## Cu2Sb-type MnAlGe in P4/nmm, at 15 GPa
r²SCAN+rVV10 results
electronic density of states near the Fermi level (within about 0.2 eV): 0.276 states/eV per atom
spin polarisation in the vicinity of the Fermi level: 30.50 %
largest atomic spin magnetic moment: 2.292 μB
lab value: MnAlGe (P4/nmm) at ambient pressure: ordered moment 1.4 μB (powder, for Mn, neutron diffraction)

## IrSi2 in P-62m, on the lattice of IrGa2
SG4 results
electronic density of states near the Fermi level (within about 0.2 eV): 0.587 states/eV per atom

## LaAg₃Al₂ in Cmmm, orthorhombic
SOGGA results
electronic density of states near the Fermi level (within about 0.2 eV): 0.433 states/eV per atom

## BaPtZn in P63/mmc
HSE results
electronic density of states near the Fermi level (within about 0.2 eV): 0.360 states/eV per atom
arithmetic mean of the Voigt and Reuss shear moduli: 22.29 GPa
modulus of elasticity (Hill average): 58.68 GPa
c11: 94.84 GPa
c12: 54.55 GPa
c13: 35.02 GPa

## Mg₃Hf₄Zr₂ in P-1, triclinic
SG4 results
electronic density of states near the Fermi level (within about 0.2 eV): 0.579 states/eV per atom

## Pb₃Si₂ in R-3m, rhombohedral, using the Sn₃Si₂ cell parameters
GGA-PBEsol results
electronic density of states near the Fermi level (within about 0.2 eV): 0.138 states/eV per atom

## MgZrFe₄ in F-43m, cubic
r²SCAN results
remark: doubtful: the average over energy may be far from the value at the Fermi level itself, and can even change the other way
electronic density of states near the Fermi level (within about 0.2 eV): 0.930 states/eV per atom

## Mg₅Y in Cmmm, orthorhombic, +1.2% [001]/[100] shear strain
HSE12s results
electronic density of states near the Fermi level (within about 0.2 eV): 0.482 states/eV per atom
E_strain: 0.391 meV per atom
shear stress σ_s: 0.420 GPa

## Ge₆SiC in P3m1, trigonal, +1.5% (0001) biaxial strain, out-of-plane dimension fixed
GFN1-xTB (tight binding) results
electronic density of states near the Fermi level (within about 0.2 eV): 0.140 states/eV per atom
E_strain: 6.400 meV per atom
mean in-plane stress σ_∥ (positive = tensile): 3.036 GPa

## Ti₄Pt in R-3m, rhombohedral
rev-vdW-DF2 results
electronic density of states near the Fermi level (within about 0.2 eV): 1.383 states/eV per atom

## Si₂CGe in Fmm2, orthorhombic, -2.4% axial strain along [001] at fixed cross-section
r²SCAN results
electronic density of states near the Fermi level (within about 0.2 eV): 0.029 states/eV per atom
E_strain: 6.316 meV per atom
uniaxial stress σ (positive in tension): -5.238 GPa

## V₆N in P-31m, trigonal
HSE results
electronic density of states near the Fermi level (within about 0.2 eV): 0.926 states/eV per atom

## V₅Al in Cmmm, orthorhombic, at 20 GPa
HISS results
electronic density of states near the Fermi level (within about 0.2 eV): 0.501 states/eV per atom

## beta-zirconium monosilicide in Cmcm, orthorhombic
optPBE-vdW results
electronic density of states near the Fermi level (within about 0.2 eV): 0.285 states/eV per atom
average electron speed at the Fermi level: 4.746 10⁵ m/s

## Au4SrAs2 in R-3m
LDA results
electronic density of states near the Fermi level (within about 0.2 eV): 0.190 states/eV per atom

## ordered ZrS₀.₅SeTe₀.₅ in Cm, monoclinic, -1.5% axial strain in the [010] direction
rVV10 results
electronic density of states near the Fermi level (within about 0.2 eV): 0.133 states/eV per atom
E_strain: 1.672 meV per atom
uniaxial stress σ (positive in tension): -1.236 GPa